Compound, Symmetry, Case, Theory, Remark, Highest Γ-point phonon frequency [cm⁻¹], experiment
Sn3Si2Ge, Imm2, -1% biaxial strain in the (001) plane, HSE, without LO-TO splitting, 397, -
CuC2NH2Br, No. 2, "(010) biaxial strain, ε = -2.4%", r²SCAN+D3(BJ), without LO-TO splitting, 3193, -
K2InBiIBr5, No. 1, -, GGA-PBEsol, without LO-TO splitting, 143, -
PbMoF6, R-3, -, r²SCAN, doubtful: it relaxed to a cell whose proportions differ from the given one's by over 8%; without LO-TO splitting, 601, -
In2Al2PBi3, P3m1, on the lattice of In2Al2PSb3, GGA-PBEsol, without LO-TO splitting, 423, -
Tl4SSe, No. 12, -, rVV10, without LO-TO splitting, 168, -
LuAu2AgGa2, No. 164, -, MACE-MPA-0 (machine-learned potential), without LO-TO splitting, 163, -
VSe, No. 187, -, GGA-PBEsol, without LO-TO splitting, 312, -
Rb2AuCuTe2, No. 187, -, r²SCAN, without LO-TO splitting, 125, -
KAuC2, No. 131, "(001) biaxial strain, ε = -1.2%", r²SCAN, without LO-TO splitting, 2092, "unstrained KAuC2 (P4/mmm): highest zone-centre phonon 1997 cm⁻¹ (powder, Raman)"
Hg2STe, No. 122, in the unit cell of Cd2STe, GGA-PBEsol, without LO-TO splitting, 261, -
Ni2AgCuIn2, No. 156, -, r²SCAN, without LO-TO splitting, 207, -